{"formula": "MnCo2Sn", "sg": "Fm-3m", "xc": "r2SCAN+rVV10", "volume per atom [Å3/atom]": 13.1, "measured": "volume 13.57 Å³/atom (diffraction)"}
{"formula": "S3SeY4", "sg": "Cmmm", "xc": "r2SCAN", "volume per atom [Å3/atom]": 21.8}
{"formula": "AlZn4", "sg": "C2/m", "xc": "r2SCAN", "volume per atom [Å3/atom]": 14.7}
{"formula": "AsKLi2", "sg": "Pmmn", "xc": "MACE-MPA-0 (machine-learned potential)", "volume per atom [Å3/atom]": 23.9}